Calculated properties

formula & symmetry & system & method & remark & result & experimental value \\
\hline
trigonal GaS & P$\bar{3}$c1 & - & rev-vdW-DF2 & - & volumetric mass density 3.72 g/cc; decomposition energy ΔE$_d$ (compound minus competing phases) 13 meV per atom & GaS (hexagonal (lamellar), P63/mmc): density = 3.86 g/cm³ \\
rhombohedral MgSO$_4$ & R$\bar{3}$c & - & r2SCAN meta-GGA & - & volumetric mass density 2.76 g/cc; decomposition energy ΔE$_d$ (compound minus competing phases) 25 meV per atom; cohesive energy 4.77 eV/atom & MgSO4 (Cmcm): density = 2.93 g/cm³; MgSO4 (phase not stated): cohesive energy = 2708.1 kJ/mol, or 4.6779 eV per atom (298 K) \\
trigonal Sn$_2$AlI$_3$Cl$_4$ & P$\bar{3}$ & - & HSE06+D3 & - & calculated minimum vertical gap between the valence and conduction bands 2.43 eV; calculated band gap with SOC 1.99 eV; volumetric mass density 3.75 g/cc; decomposition energy ΔE$_d$ (compound minus competing phases) 103 meV per atom & - \\
orthorhombic TlPd$_5$ & Pmm2 & - & r2SCAN meta-GGA & - & volumetric mass density 12.71 g/cc; decomposition energy ΔE$_d$ (compound minus competing phases) 36 meV per atom; cohesive energy 3.89 eV/atom; DOS at the Fermi level 0.94 per eV per atom & - \\
trigonal TiB$_4$O$_2$N$_4$ & P3 & - & r2SCAN meta-GGA & - & volumetric mass density 2.67 g/cc; decomposition energy ΔE$_d$ (compound minus competing phases) 53 meV per atom; cohesive energy 6.79 eV/atom & - \\
orthorhombic In$_2$S$_3$ & Pbcn & - & DFT (PBEsol) & - & average volume per atom 21.2 Å^3/atom & In2S3 (R-3c): volume = 21.83 Å³/atom (diffraction) \\
cubic ordered Hf$_{0.5}$Zr$_{0.5}$C & Fd$\bar{3}$m & (100) facet & r2SCAN meta-GGA & - & electron work function 4.07 eV & - \\
ScNi4Si & Cmmm & (110) surface & RPBE & - & ΔE_N (RPBE) -1.15 eV & - \\
cubic In$_6$Pt$_4$IrLi$_5$ & F$\bar{4}$3m & - & HSE06 hybrid DFT & - & calculated VBM–CBM gap 0.00 eV & - \\
tetragonal CrNaF$_6$ & P4$_2$/mcm & - & r2SCAN+U+rVV10 & - & compression modulus 37 GPa & - \\
triclinic Sc$_3$Lu$_3$Gd$_{10}$O$_{24}$ & P$\bar{1}$ & - & r2SCAN meta-GGA & - & largest atomic magnetic moment 6.84 μB; net magnetization 0.00 T; energy change from FM to the most stable non-FM ordering -4 meV per magnetic atom & - \\
monoclinic KGeTaO$_5$ & P2$_1$/c & - & r2SCAN meta-GGA & - & compression modulus 72 GPa & - \\
zinc metaborate & Pc & - & r2SCAN+rVV10 & no self-trapped carrier was found & electron self-trapping energy 0.00 eV & - \\
orthorhombic AlHf$_2$C & Cmcm & - & r2SCAN meta-GGA & - & average volume per atom 15.9 Å^3/atom & - \\
orthorhombic V$_2$IrAlO$_8$ & Cmm2 & - & r2SCAN+U & - & average volume per atom 9.7 Å^3/atom & - \\
DyCo2Ga & Pmma & - & r2SCAN meta-GGA & - & formation energy per atom -0.36 eV/atom & - \\
BP & P42/mnm & interstitial H & r2SCAN, against HSE06's band edges & - & defect donor level below the conduction band edge 0.50 eV; deepest defect level measured from the nearest band edge 0.50 eV; formation energy of H_i⁺ at the VBM 2.01 eV & - \\
ScFePd2 & I4/mmm & (213) surface & r2SCAN meta-GGA & - & electron work function 3.65 eV & - \\
rhombohedral Bi$_2$Te$_3$ & R$\bar{3}$m & - & r2SCAN+rVV10 & - & calculated minimum vertical gap between the valence and conduction bands 0.70 eV & smallest direct gap = 0.18 eV \\
orthorhombic NbCaO$_3$ & - & - & DFT (PBEsol) & - & shear modulus of elasticity 79 GPa; Young's modulus 207 GPa & - \\
orthorhombic ErNaSiO$_4$ & Pnma & F$_{\mathrm{O}}$ & the study of a defect in HSE06 (on r2SCAN's structures) & 4f levels left out & HSE06 donor transition level of the dopant below the conduction-band minimum 1.44 eV; HSE06 acceptor ionisation energy of the defect, measured from the top of the valence band 4.67 eV; HSE06 energy separation between the deepest defect level and the nearest band edge 1.44 eV & - \\
orthorhombic LaSrN$_3$ & Cmcm & (100) facet & r2SCAN meta-GGA & - & VBM depth below vacuum 2.34 eV & - \\
alpha-LiUO$_6$As & P$\bar{1}$ & - & r2SCAN+rVV10 & - & formation energy per atom -2.43 eV/atom & - \\
tetragonal AlFeN$_2$ & I$\bar{4}$2d & - & r2SCAN meta-GGA & - & volumetric mass density 4.26 g/cc; decomposition energy ΔE$_d$ (compound minus competing phases) 59 meV per atom; cohesive energy 5.29 eV/atom & - \\
La4GeN3 & P21/m & (103) surface & r2SCAN meta-GGA & on (103), with the saddle 0.41 eV below the gas & DFT-r2SCAN reaction barrier for NH$_3$ dissociation starting from the free molecule and clean surface 0.00 eV & - \\
Y2ReIr3 & R-3m & - & r2SCAN meta-GGA & - & average volume per atom 18.1 Å^3/atom & - \\
cubic Ti$_4$C$_3$N & Pm$\bar{3}$m & - & DFT (PBEsol) & - & volumetric mass density 5.16 g/cc; decomposition energy ΔE$_d$ (compound minus competing phases) -3 meV per atom; DOS at the Fermi level 0.24 per eV per atom & - \\
monoclinic Nb$_2$O$_9$C$_2$ & C2/m & - & r2SCAN meta-GGA & - & net spin moment 0.00 Bohr magnetons per atom & - \\
orthorhombic Ir$_{18}$CuO$_{40}$ & Pmm2 & - & r2SCAN meta-GGA & - & formation energy per atom -0.86 eV/atom & - \\
orthorhombic Ac$_3$Sb$_2$N & Pnma & (111) facet & r2SCAN meta-GGA & - & E$_{surf}$ 0.73 J/m^2 & - \\
KMgBi & P63/mmc & - & r2SCAN meta-GGA & - & shear modulus of elasticity 15 GPa; Young's modulus 35 GPa & - \\
trigonal WZr$_2$Sc$_6$C$_8$ & P$\bar{3}$1m & He$_{\mathrm{i}}$ & r2SCAN meta-GGA & in a cell of 17 atoms & E$_b$ of one added He atom -0.49 eV; ΔV on adding one He atom 1.1 Å³ & - \\